Calculations on Ni31Ge5Si7 [P321, #150] with DFT-PBEsol yield a formation energy per atom of -0.46 eV per atom. Calculations on ordered Na2Ba0.5Sr0.5O2 [P-3m1, #164] with DFT-r2SCAN yield a volume of 15.9 Å3/atom. With DFT-r2SCAN, we obtain for alpha-CsCl [Pm-3m, #221] a r2SCAN-calculated ε_inf of 2.77. Experimentally, it has an electronic permittivity of 2.62 (optical frequencies). Calculations on Li2SiO3 [Cmc21, #36] with DFT-PBEsol yield a volume of 9.8 Å3/atom. Experimentally, it has a volume of 9.84 Å³/atom (diffraction). Calculations on NiPtGe [P4/nmm, #129] with DFT-r2SCAN yield a formation energy per atom of -0.37 eV per atom. With DFT-r2SCAN, we obtain for rock-salt SrO [Fm-3m] a volumetric mass density of 5.01 g/cm3 and an energy of cohesion of 5.29 eV per atom. Measurements on it find a density of 4.99 g/cm³ (cubic, single crystal, 300 K) and a cohesive energy of 5.2 eV per atom (atomization enthalpy at 298 K, from measured heats, thermochemical cycle). With RPBE, we obtain for the (210) surface plane of ReFeP [Pnma, #62] a H adsorption energy (RPBE) of -0.61 eV, an energy of adsorption of OH (GGA-RPBE) of -0.55 eV and a RPBE ΔΔE_ads (H − OH) of -0.06 eV. Calculations on the (001) surface plane of Ba2PdH [I41/amd, #141] with DFT-r2SCAN yield a surface energy of 0.37 J/m^2. With band alignment in G0W0 (on r2SCAN's bands), we obtain for the (0001) surface plane of SnI2 [R-3m, #166] an ionisation energy of the most stable surface (G₀W₀) of 6.65 eV and a G0W0 electron affinity of 3.87 eV. When SnI2 (C2/m) is measured, the ionisation energy is 5.64 eV (film, UPS). Calculations on SnSe [Cmc21] with r2SCAN+rVV10 yield a volumetric mass density of 6.04 g/cm3 and an energy of cohesion of 3.55 eV per atom. In the lab, SnSe (Pnma) shows a density of 6.2 g/cm³ and a cohesive energy of 619 kJ/mol (heats of formation). With r2SCAN+rVV10, we obtain for the (10-14) surface plane of Ba2CuO2Cl [R-3m, #166] a surface energy of 0.52 J/m^2. With VASP (HSE06) and PyCCE, we obtain for NV⁻ in 3C-SiC with cap Ge+Ge at (0, +0.6, 0)% strain, 0.9% ¹³C and 0.9% ²⁹Si a nuclear spin memories per defect of 0.198, a T2* (Ramsey) of 5.19 µs and a Hahn-echo decay time of 3.10 ms. Calculations on TmAlO3 [Pnma, #62] with DFT-r2SCAN (remark: 4f levels left out) yield a computed electronic band gap of 6.79 eV. Calculations on Ba2EuO3 [P-3m1, #164] with DFT-r2SCAN yield a formation energy per atom of -2.82 eV per atom. Calculations on the (001) surface plane of Be2SiAs2I2 [P-4m2, #115] with r2SCAN+rVV10 yield a VBM depth below vacuum (semi-local functional) of 5.38 eV and an electron affinity χ from a semilocal functional of 4.07 eV. Calculations on Cu on B in STF-type silica with 0 Ge with our DFT code (PBE-D4) yield a N2 binding energy (BE) of 112 kJ/mol, a CO2 binding energy (BE) of 56.8 kJ/mol, a density (calc.) of 1.96 g/cm3 and a largest free sphere diameter of 3.7 Å.